First-principles data

| Compound | Symmetry | Case | lab value | Method | Atomic volume [A^3/atom] |
|---|---|---|---|---|---|
| Cu4InGa3O8 | C2/m | - | - | DFT (LDA) | 11.2 |
| NaCu7O4 | C2/m | - | - | MACE-MPA-0 (machine-learned potential) | 14.0 |
| wurtzite GaP | P63mc | +1.5% biaxial strain in the (11-20) plane | unstrained GaP (F-43m): volume 20.24 Å³/atom (diffraction) | PBE+D3(BJ) | 21.1 |
| HfMn3Fe3SiGe5 | P2 | -1.6% biaxial strain in the (100) plane | - | MACE-MPA-0 (machine-learned potential) | 13.4 |
| Lu4NiCd | F-43m | - | - | DFT-PBEsol | 22.7 |
| fluorite-type CoSi2 | - | - | volume 12.87 Å³/atom (diffraction) | DFT (LDA) | 12.2 |
| B2 IrGa | - | - | volume 13.55 Å³/atom (diffraction) | DFT-PBEsol | 13.8 |
| W3MoS4Se4 | Pm | -0.75% uniaxial strain along [010] | - | PET-MAD-S 1.6+D3(BJ) (machine-learned potential) | 19.3 |
| ordered GeSe0.5Te0.5 | P3m1 | - | - | DFT-PBEsol | 23.9 |
| stannite Cu2ZnSnS4 | - | - | Cu2ZnSnS4 (I-4): volume 20.02 Å³/atom (293 K, diffraction) | DFT (LDA) | 18.9 |
| In4GaAs2Bi3 | I-4m2 | - | - | DFT-r2SCAN | 32.9 |
| ordered Cd0.5Zn0.5S | P-4m2 | -1.5% biaxial strain in the (001) plane | - | PET-MAD-S 1.6 (machine-learned potential) | 22.1 |
| GeSi7 | Amm2 | +0.5% uniaxial strain along [001] | - | GFN1-xTB (tight binding) | 22.3 |
| Ti5Al2C3 | R-3m | - | - | DFT-PBEsol | 12.9 |
| Ga6Sb5Bi | P-4m2 | - | - | PET-OMAD-S (machine-learned potential) | 29.0 |
| TiTaWCo9 | P4mm | - | - | EAM (force field) | 12.4 |